Within PBE, V2MnCo3Ga2 in Pn-3m is found to have a magnetic moment per atom of 0.25 μB/atom.
Within PBE+U, Sr2HfTiO6 in P4/mmm (remark: doubtful) is found to have a harmonic mean of the directional hole effective masses of 1.235 m_0.
Within LDA, SnGe3Si2N8 in Pm, #6 (ε_biax = +1% in the (001) plane) is found to have a harmonic mean of the directional hole effective masses of 1.822 m_0, a ΔE vs. the undeformed cell of 2.094 meV per atom and an average in-plane stress (tensile positive) of 2.814 GPa.
Within r²SCAN+rVV10, HfSiO4 in P-6m2, #187 (ε_biax = -4.5% in the (0001) plane) is found to have a harmonic mean of the directional hole effective masses of 1.731 m_0, a ΔE vs. the undeformed cell of 40.76 meV per atom and an average in-plane stress (tensile positive) of -6.024 GPa.
Within PET-OMAD-S (machine-learned potential), In2PSb in P3m1, #156 is found to have a C44 of 19.41 GPa, a Poisson's ratio (Hill) of 0.308, an empirical Vickers hardness estimate of 3.327 GPa, a polycrystalline P-wave velocity of 3.860 km s⁻¹, a polycrystalline transverse sound velocity of 2.032 km s⁻¹ and a Debye temperature (elastic) of 218.3 K.
GaAlAsP in Pm, #6 (-3% [010] uniaxial strain) was studied in GLLB-SC, where its harmonic mean of the directional hole effective masses equals 0.259 m_0.
Within PBE, Ag2TaNbO6 in R3 (+3.6% biaxial strain in the (0001) plane, other dimensions held) (remark: doubtful) is found to have a harmonic mean of the directional hole effective masses of 2.322 m_0.
Bi2RuAlO6 in R-3, #148 was studied in PBEsol, where its formation enthalpy equals -1.59 eV atom⁻¹.
Within optB88-vdW, W4MoN5 in P-6m2 (-1% uniaxial strain along [0001]) is found to have an electronic DOS in a window of about ±0.2 eV centered on the Fermi energy of 0.550 states/eV per atom.
CdCuO2 in Pmc21, #26 was studied in PBEsol, where its crystallographic density Dx equals 6.775 g/cc, its nearest-neighbor distance averaged over all atoms equals 1.995 angstrom, its lattice constant a equals 3.694 angstrom, its cell length b equals 5.051 angstrom, its unit cell dimension c equals 5.465 angstrom and its ⟨d⟩ from the Cu site to its 4 NNs equals 1.952 angstrom.
Within r2SCAN, a two-dimensional structure of SnZrS2Se2 is found to have a nearest-neighbor distance averaged over all atoms of 2.623 angstrom, a distance between the outermost atomic planes of 3.234 angstrom, a lattice constant a of 3.747 angstrom, a cell length b of 6.523 angstrom and a ⟨d⟩ from the Zr site to its 6 NNs of 2.664 angstrom.
hexagonal La2O3 in P-3m1 (-3% biaxial strain in the (0001) plane) was studied in PBE+D3(BJ), where its calculated E_gap equals 3.76 eV. As measured, unstrained La2O3 (P-3m1) has a band gap of 5.4 eV (single crystal, optical absorption edge).
Within PBE, TiNbO4 in Cmmm, #65 (+1.12% shear, axes [010] and [001]) is found to have a calculated E_gap of 0.00 eV.
ferroelectric LiNbO3 was studied in r2SCAN, where its calculated E_gap equals 4.00 eV. In the lab, it shows a band gap of 4.0 eV (trigonal).
Within rigid-ion Morse (force field), ZrTi3O8 in C2/m, #12 (ε_biax = -2% in the (001) plane) is found to have a ΔE vs. the undeformed cell of 10.95 meV per atom and an average in-plane stress (tensile positive) of -8.112 GPa.
Within HSE06, HfSn2GeO8 in Pm, #6 (constrained to the HfTi2GeO8 lattice) is found to have a calculated E_gap of 3.79 eV.
W3MoO12 in I4mm, #107 (ε = +1.6% along [001], all other strain components zero) was studied in HSE06@PBE, where its calculated Eg^dir equals 1.985 eV.
YSc2N3 in P-3m1 was studied in PBEsol, where its formation enthalpy equals -1.98 eV atom⁻¹.
Within PBE, Nd2Fe3Si2 in P21/c, #14 is found to have a volume of 18.6 Å³ per atom.
SnSSe in P21/m was studied in PBE+D3(BJ), where its calculated Eg^dir equals 0.864 eV.
TaVO5 in P21/m, #11 (-1% [100] uniaxial strain) was studied in PBEsol, where its harmonic mean of the directional hole effective masses equals 2.407 m_0, its ΔE vs. the undeformed cell equals 1.211 meV per atom and its uniaxial stress (tension positive) equals -3.298 GPa.
Within PBEsol, AlTaO4 in P1, #1 (Cm atomic arrangement with 62% mixed pairs) is found to have a relative energy vs. Cmc21 ordering of -70.63 meV per atom.
Within PET-OMat-S (machine-learned potential), TaTiSi2 in R-3m, #166 (ε_biax = -2% in the (0001) plane) is found to have a ΔE vs. the undeformed cell of 3.505 meV per atom and an average in-plane stress (tensile positive) of -1.823 GPa.
Within r2SCAN, Hf3Ti5N8 in P4mm, #99 is found to have an electronic DOS in a window of about ±0.4 eV centered on the Fermi energy of 0.399 states/eV per atom.
CuTi in Cmcm, #63 was studied in PBE, where its electronic DOS in a window of about ±0.2 eV centered on the Fermi energy equals 1.077 states/eV per atom.
Within PBE+D3, Al4Se3S in P3m1 (remark: doubtful: it includes the strain energy of another functional's geometry) is found to have a formation enthalpy of -0.76 eV atom⁻¹.
Within PBEsol, tetragonal Ruddlesden-Popper Sr3Hf2O7 (+2% [110] uniaxial strain) is found to have a harmonic mean of the directional hole effective masses of 1.374 m_0, a ΔE vs. the undeformed cell of 3.370 meV per atom and a uniaxial stress (tension positive) of 3.867 GPa.
MgTa11Si8 in P4/m, #83 was studied in PET-OMat-S (machine-learned potential), where its C44 equals 123.3 GPa.
Within GW (G0W0@PBE), Ga2AlN3 in P3m1, #156 is found to have a calculated Eg^dir of 3.609 eV. In experiments on Ga2AlN3 (alloy, P63mc), the band gap is 4.09 eV (film, photoluminescence peak).
Within PET-OMat-S (machine-learned potential), TaIrSi2 in Pmn21 (+1.5% biaxial strain in the (001) plane) is found to have a ΔE vs. the undeformed cell of 6.419 meV per atom and an average in-plane stress (tensile positive) of 4.611 GPa.
AlScO3 in Pnma, #62 was studied in r2SCAN, where its calculated Eg^dir equals 4.038 eV.
Within PBE+D3(BJ), NbWV2S8 in P-6m2, #187 (spin polarisation off) is found to have a volume of 17.2 Å³ per atom.